{"compound": "Al7As6P", "space_group": "No. 8", "system": "Sb_{P}, site fraction 1/5", "method": "r2SCAN", "lattice constant a [Å]": 13.29, "lattice constant b [Å]": 4.008, "lattice constant c [Å]": 12.02, "mean distance from the doped site to its 4 nearest neighbours [Å]": 2.608, "change in volume per atom [%]": 1.049}
{"compound": "Cu6InSn", "space_group": "No. 187", "system": "(11-20) surface plane, 10.9-Å-thick slab", "method": "HSE06", "calculated band gap [eV]": 0.00}
{"compound": "InZr3", "space_group": "No. 194", "system": "Tl_{In} (site 2 of 2), site fraction 1/8", "method": "PBEsol", "substitution energy [eV]": 0.45}
{"compound": "Mg2SSe4TeZn4", "space_group": "No. 8", "method": "PBEsol", "electron effective mass [electron masses]": 0.13}
{"compound": "CaPPd", "space_group": "No. 26", "method": "MACE-MPA-0 (machine-learned potential)", "shear modulus (Hill average) [GPa]": 32.00, "Young's modulus (Hill average) [GPa]": 83.83, "Poisson's ratio (Hill average)": 0.310, "longitudinal speed of sound in a polycrystal [km/s]": 4.869, "transverse speed of sound in a polycrystal [km/s]": 2.556, "elastic Debye temperature [K]": 313.2}
{"compound": "CaNiAl", "space_group": "Pbcm", "system": "(010) surface, 15.0 Å film", "method": "r2SCAN", "surface energy [J/m²]": 1.46}
{"compound": "Au4Pd3Y", "space_group": "No. 139", "method": "PBEsol", "remark": "without LO-TO splitting", "highest zone-center phonon [cm⁻¹]": 191}
{"compound": "Ir4RuY5", "space_group": "No. 123", "system": "(110) surface plane, 9.6-Å-thick slab", "method": "PET-MAD-S 1.6 (machine-learned potential)", "surface energy [J/m²]": 1.64}
{"compound": "SrPt4Ga2", "space_group": "P42/mnm", "method": "r2SCAN-L", "remark": "doubtful: it includes the strain energy of another functional's geometry", "formation energy [eV per atom]": -0.76}
{"compound": "TaTe4 (tantalum tetratelluride)", "space_group": "No. 15", "system": "Ni_{Ta}, site fraction 1/6", "method": "PBEsol", "remark": "doubtful", "substitution energy [eV]": 1.97}
{"compound": "ordered Sn0.25Si0.25Ge0.5", "space_group": "No. 115", "system": "Al_{Si} (site 1 of 2), site fraction 1/8", "method": "PBEsol", "substitution energy [eV]": 0.19}
{"compound": "NaSr2Pb2B3N6", "space_group": "Fmmm", "method": "PET-OMAD-S (machine-learned potential)", "remark": "doubtful: the cell and its end members may not have kept one structure", "energy of mixing from NaSr4B3N6 and NaPb4B3N6 in the Im-3m structure [meV/atom]": -14.02}
{"compound": "CrI3 (chromium(III) iodide)", "space_group": "No. 162", "method": "optB88-vdW", "largest spin moment on one atom [μB]": 3.001, "measured": "CrI3 (R-3): ordered moment 3 μB (for Cr, 4 K, neutron powder diffraction)"}
{"compound": "Na5BrI4", "space_group": "I4/mmm", "system": "Se substituting for I (site 2 of 2), 1 in 12", "method": "HSE06", "lattice constant a [Å]": 4.523, "lattice constant c [Å]": 31.76, "mean distance from the doped site to its 6 nearest neighbours [Å]": 3.106, "change in volume per atom [%]": -1.009}
{"compound": "CoRh4V4", "space_group": "No. 139", "system": "(001) surface plane, 3.6-Å-thick slab", "method": "HSE06", "remark": "doubtful: it includes the strain energy of another functional's geometry", "surface energy [J/m²]": 2.68}
{"compound": "GeRhTi", "space_group": "No. 194", "method": "PBEsol", "remark": "without LO-TO splitting", "highest zone-center phonon [cm⁻¹]": 317}
{"compound": "Zr2N2O", "space_group": "C2/m", "method": "r2SCAN", "volume [Å³ per atom]": 14.0}
{"compound": "CsH5KN", "space_group": "No. 8", "method": "PBEsol", "mean distance from Cs to its 10 nearest neighbours [Å]": 3.077, "mean distance from K to its 10 nearest neighbours [Å]": 2.970}
{"compound": "cubic BaNbO3", "system": "Mo_{Nb}, site fraction 1/8", "method": "PBEsol", "remark": "doubtful", "spin polarisation near the Fermi level [%]": -8.94, "net spin moment of the cell [μB]": 0.765}
{"compound": "Sc6SnZn5", "space_group": "No. 65", "system": "(010) surface plane, 7.1-Å-thick slab", "method": "LDA", "calculated band gap [eV]": 0.00}
{"compound": "Al5As4GaP2", "space_group": "No. 156", "system": "Al_{P}^0 (next to 4 Al), 48 atoms/cell", "method": "r2SCAN+D3(BJ)-ATM", "remark": "doubtful", "net spin moment of the cell [μB]": 0.222, "largest spin moment on one atom [μB]": 0.038}
{"compound": "CrIr3", "space_group": "No. 221", "system": "Au_{Ir}, site fraction 1/24", "method": "r2SCAN", "remark": "doubtful", "net spin moment of the cell [μB]": 12.13}
{"compound": "MgPtSc", "space_group": "No. 189", "system": "(10-10) surface plane, 6.1-Å-thick slab", "method": "HSE03", "remark": "doubtful: it includes the strain energy of another functional's geometry", "surface energy [J/m²]": 1.32}
{"compound": "ordered Ba0.5Sr0.5PdGa", "space_group": "No. 164", "system": "Sn_{Ga}, site fraction 1/8", "method": "SOGGA", "density of states within about 0.4 eV of the Fermi level [states/eV per atom]": 0.725}
{"compound": "ordered In0.75Al0.25N", "space_group": "No. 156", "system": "Sn_{Al} (site 2 of 2), x_Sn = 25%", "method": "HSE06", "calculated gap between filled and empty levels [eV]": 0.000}
{"compound": "GeIn2Pd5", "space_group": "No. 55", "system": "(100) surface plane, 11.2-Å-thick slab", "method": "PBEsol", "work function [eV]": 4.48}
{"compound": "AlAs3BGa", "space_group": "No. 8", "system": "(010) surface plane, 3.8-Å-thick slab", "method": "r2SCAN+rVV10", "electron affinity [eV]": 3.66}
{"compound": "Bi2F8Ni", "space_group": "No. 12", "system": "two-dimensional structure, 2-layer slab", "method": "rVV10", "remark": "not the ground state; doubtful: this method may have relaxed the cell to another structure than the given one", "calculated band gap [eV]": 1.22}
{"compound": "MgHgZn2Se4", "space_group": "I-42m", "method": "r2SCAN", "formation energy [eV per atom]": -0.83}
{"compound": "LaCuO3", "space_group": "Pbcm", "system": "(100) surface, 8.0 Å film", "method": "r2SCAN+D3(BJ)", "surface energy [J/m²]": 1.06}
{"compound": "Ag2InZr", "space_group": "No. 99", "system": "In_{Zr}^0, 32-atom supercell, referenced to the pure elements", "method": "HSE06", "remark": "doubtful: it includes the strain energy of another functional's geometry", "formation energy [eV]": -0.03}
{"compound": "AgHfZn", "space_group": "No. 187", "system": "(11-20) surface plane, 11.3-Å-thick slab", "method": "PBEsol", "work function [eV]": 4.59}